r2SCAN predicts that a Ga substitutional on Zn in La2PdZn [P2_1/m] (site fraction 1/8) has a substitutional energy of -0.57 eV. PBEsol gives HfTaIr6 [Fm-3m] a polycrystalline P-wave velocity of 5.345 km/s, a polycrystalline shear wave velocity of 3.086 km/s and a Debye temperature (elastic) of 414.9 K. PET-OMat-S (machine-learned potential) predicts that MgGa2Al2 [I4/mmm] (remark: without LO-TO splitting) has a maximum zone-center phonon frequency (no LO-TO splitting) of 283 1/cm. HSE12 predicts that La2AsTe (10-10) [R-3m] (11.4 Å thick layer) has a near-Fermi-level density of states (DOS, window half-width ≈ 0.2 eV) of 0.358 states/eV per atom. r2SCAN gives CaYIr (110) [F-43m] (7.1 Å thick layer) an ionization energy of 3.11 eV. MACE-MPA-0 (machine-learned potential) predicts that a Nb substitutional on Ta in Ta4WRu3 [I4/mmm] (site fraction 1/16) has a substitutional energy of 0.23 eV. r2SCAN predicts that Cu4Hg2Ge2Te7S [P1] has a ΔHf of -0.16 eV per atom. r2SCAN predicts that Ga3As2Sb (110) [Cmc2_1] (8.1 Å thick layer) has a surface formation energy of 0.54 J m-2. LDA predicts that Mg3Ag2Ga4Al2 (0001) [P-3m1] (12.2 Å thick layer) has an electron work function of 4.23 eV. r²SCAN+SOC predicts that Zr5Rh4Cu (110) [P4/mmm] (4.6 Å thick layer) has a near-Fermi-level density of states (DOS, window half-width ≈ 0.2 eV) of 0.797 states/eV per atom. r²SCAN+D3(BJ) predicts that a neutral W monovacancy (next to 6 Se) in W3MoSSe7 [Cm] (24-atom simulation cell) has an average outward displacement of the defect's nearest neighbors of 0.009 Å and a largest displacement magnitude among host-lattice atoms of 0.490 Å. r²SCAN50 gives CsNa2H3 [Immm] a calculated width of the largest electronic gap close to EF of 6.343 eV and a calculated highest occupied to lowest unoccupied eigenvalue gap of 6.343 eV. rev-vdW-DF2 predicts that SnGeS2SeTe [P1] has a near-Fermi-level density of states (DOS, window half-width ≈ 0.4 eV) of 0.235 states/eV per atom and an energy of mixing ΔE_mix (reference states: Ge2S2SeTe and Sn2S2SeTe, both in space group Pm) of 14.14 meV/atom. PBEsol predicts that Li4NpO5 [I4/m] has an a of 6.648 Å and a c-axis lattice parameter of 4.391 Å. As measured, Li4NpO5 (I4/m) has a = 6.698, c = 4.415 Å (298 K, powder X-ray diffraction). GW (G0W0@r²SCAN) predicts that a neutral Ca monovacancy in Ca3GeN3 [R-3] (28-atom simulation cell) has a calculated width of the largest electronic gap close to EF of 1.018 eV and a calculated highest occupied to lowest unoccupied eigenvalue gap of 1.018 eV. MACE-MPA-0 (machine-learned potential) gives a Co substitutional on Ru in Heusler NbRu2Al (site fraction 1/16) a substitutional energy of 0.67 eV. r2SCAN predicts that a neutral Nb vacancy in Hf2Nb2CN3 [P4/mmm] (32-atom cell) has a near-Fermi-level density of states (DOS, window half-width ≈ 0.4 eV) of 0.326 states/eV per atom. r²SCAN+rVV10 predicts that the (001) surface of YNiO3 [Pnma] (7.7 Å film) has a largest local spin magnetic moment μ_spin of 1.024 Bohr magnetons. HSE06 predicts that a Cd substitutional on Cu in Cu2ZnBr4 [P-42m] (site fraction 1/8) has a calculated width of the largest electronic gap close to EF of 1.637 eV, a calculated highest occupied to lowest unoccupied eigenvalue gap of 0.454 eV, a total spin moment ms of the cell of 0.999 Bohr magnetons and a largest local spin magnetic moment μ_spin of 0.319 Bohr magnetons. HISS gives AgIn4AlSe8 [P-42m] a calculated width of the largest electronic gap close to EF of 1.702 eV and a calculated highest occupied to lowest unoccupied eigenvalue gap of 1.702 eV. r²SCAN+D3(BJ) gives a sheet of Hf3TiS5Se3 [Cm] (2 layers) (remark: doubtful) an ionization energy of 6.18 eV. HSE06 predicts that a neutral Ca monovacancy (13-fold site) in Ca6AuAg [I4/mmm] (supercell size: 32 atoms, reference: pure elements) (remark: doubtful: it includes the strain energy of another functional's geometry) has a ΔEf of 1.25 eV. PBEsol predicts that Ca3IrAl3Si2 [P-62m] (remark: doubtful) has a near-Fermi-level density of states (DOS, window half-width ≈ 0.2 eV) of 0.686 states/eV per atom. HSE06 predicts that an Ag substitutional on Zn in Rb4CdZnSn2 [C2/m] (site fraction 1/4) (remark: doubtful: the moment doesn't fit the electron count, so bands are partly filled on this k-mesh) has a calculated width of the largest electronic gap close to EF of 0.391 eV, a calculated highest occupied to lowest unoccupied eigenvalue gap of 0.000 eV, a total spin moment ms of the cell of 0.777 Bohr magnetons and a largest local spin magnetic moment μ_spin of 0.139 Bohr magnetons. PBEsol predicts that a Cl substitutional on P in GaP (site fraction 1/16) has a substitutional energy of 1.93 eV. r2SCAN gives TiCu2 (100) [Cmcm] (7.9 Å thick layer) an electron work function of 4.84 eV. PBEsol gives the (100) surface of SrAg2Bi2 [P4/nmm] (4.7 Å film) a near-Fermi-level density of states (DOS, window half-width ≈ 0.2 eV) of 0.309 states/eV per atom. PBEsol predicts that a neutral Al vacancy (site 5 of 6) in GaAl6As6Sb [R3m] (42-atom cell, from the pure elements) (remark: doubtful) has a ΔEf of 3.52 eV. r2SCAN gives Hf2Ir (100) [I4/mmm] (4.9 Å thick layer) a surface formation energy of 2.70 J m-2. vdW-DF3-opt1 predicts that BaCaCu2Si2 (11-20) [P-3m1] (4.1 Å thick layer) has a near-Fermi-level density of states (DOS, window half-width ≈ 0.2 eV) of 0.992 states/eV per atom. r²SCAN+D3(BJ) predicts that Ti2Nb2CN3 (110) [P4/mmm] (6.5 Å thick layer) has an electron work function of 2.86 eV. MACE-MPA-0 (machine-learned potential) predicts that the (10-10) surface of YbHg3 [P63/mmc] (11.2 Å film) has a surface formation energy of 0.49 J m-2.